Calculations on thortveitite-type scandium pyrogermanate with hybrid DFT (HSE06) yield a calculated electronic band gap of 6.33 eV.
With DFT (r2SCAN), we obtain for Li2SrO2 (P-3m1) a calculated electronic band gap of 4.81 eV.
Calculations on Pt2Al3 (I4/mmm) with DFT (r2SCAN) yield a minimum optical phonon frequency ω_min at the Γ point (imaginary modes negative) of 81.32 cm-1.
Calculations on AgZnAsSe4 (I-4) with DFT (r2SCAN) yield a calculated E_g^dir of 1.177 eV.
Experiment gives Fe3O4 (Fd-3m) at ambient pressure a saturation moment per atom of 0.586 μB (approximate). With PBEsol+SOC, we obtain for iron(II,III) oxide (Fe3O4) (Fd-3m) (under 5 GPa) a total magnetic moment per atom of 0.86 μ_B/atom.
With DFT (r2SCAN), we obtain for Pb3HgSnS5 (R3m) an E_form of -0.50 eV atom⁻¹.
In experiments on PbBr2 (Pnma), the volume is 30.34 Å³/atom (diffraction). With PET-OMAD-S (machine-learned potential), we obtain for cotunnite-type lead bromide an atomic volume of 30.0 Å³ per atom.
Calculations on Cu2C4N2H4IBr (P1) with BEEF-vdW (remark: doubtful) yield a direction-averaged hole mass m_h (harmonic mean) of 1.487 m_0.
With DFT (r2SCAN), we obtain for Ta2MoAsP2 (Amm2) a ρ_calc of 10.37 g/cc, a mean NN distance of 2.512 Å, a cell length a of 3.298 Å, a lattice constant b of 10.00 Å, a lattice parameter c of 5.773 Å and an average nearest-neighbor distance at the 6-coordinate Mo site of 2.516 Å.
With rSCAN, we obtain for W2TaSi2C5 (P3m1) (remark: doubtful: it includes the strain energy of another functional's geometry) an E_form of 0.20 eV atom⁻¹.
With DFT (r2SCAN), we obtain for Zn2Sn2AsBi2Sb (P1) an atomic volume of 31.3 Å³ per atom.
Calculations on Pd6In3Mg2Ga (Cmmm) with r2SCAN+SOC yield an atomic volume of 16.3 Å³ per atom.
With CAM-B3LYP, we obtain for YIn2GaO6 (P-6m2) a calculated E_g^dir of 6.378 eV.
Calculations on MgAgAs-type TiPtGe (+0.75% uniaxial deformation along [110]) with DFT (r2SCAN) yield an atomic volume of 17.6 Å³ per atom.
Calculations on ZrTiSi2 (P2_1/m) with DFT (r2SCAN) yield an electrical resistivity at 300 K of 22.0 micro-ohm cm.
Calculations on CaMgSbI (R-3m) with rVV10 yield an electron effective mass of 0.37 m_0.
In the lab, MgAl2O4 (Fd-3m) shows an electronic permittivity of 2.95 (square of refractive index, labelled sodium D line) and a refractive index of 1.72 (spinel, visible light). With DFT (r2SCAN), we obtain for normal spinel magnesium aluminate an average ε_∞ of 2.903, a direction-averaged n(0) of 1.704 and an optical birefringence (extraordinary minus ordinary) of 0.000.
With BEEF-vdW, we obtain for SrMgPtGe2 (I-4m2) (+2.25% (001) biaxial strain) a DOS within ~0.2 eV of E_F of 0.379 states/eV per atom, an energy relative to the unstrained structure of 6.572 meV/atom and an average in-plane stress (σ_xx + σ_yy)/2 (tensile > 0) of 2.155 GPa.
With LAK, we obtain for Ir4NiSi2 (R-3m) (+4.5% (0001) biaxial strain) a DOS within ~0.2 eV of E_F of 0.615 states/eV per atom.
With PBEsol+DMFT, we obtain for MgZr2Rh (P4mm) (under 6 GPa) a largest long-lived d-shell local moment in the paramagnetic state of 0.038 μB, a largest instantaneous d-shell magnetic moment of 1.125 μB and a quasiparticle mass enhancement of 1.015.
With rigid-ion Morse (force field), we obtain for Mg6ZnO7 (R-3m) a minimum optical phonon frequency ω_min at the Γ point (imaginary modes negative) of 87.14 cm-1.
Calculations on Pt3Se4Te2 (P3m1) with HSE06+D3(BJ) yield a calculated electronic band gap of 0.00 eV.
Calculations on Al2B2P3As (P3m1) with r2SCAN+D3(BJ) (remark: doubtful: it includes the strain energy of another functional's geometry) yield an E_form of -0.23 eV atom⁻¹.
Measurements on NaS (P63/mmc) find a highest zone-centre phonon of 450 cm⁻¹ (powder, Raman). Calculations on beta-sodium disulfide with DFT (PBEsol) (remark: without LO-TO splitting) yield a highest Γ-point phonon frequency of 442 cm-1.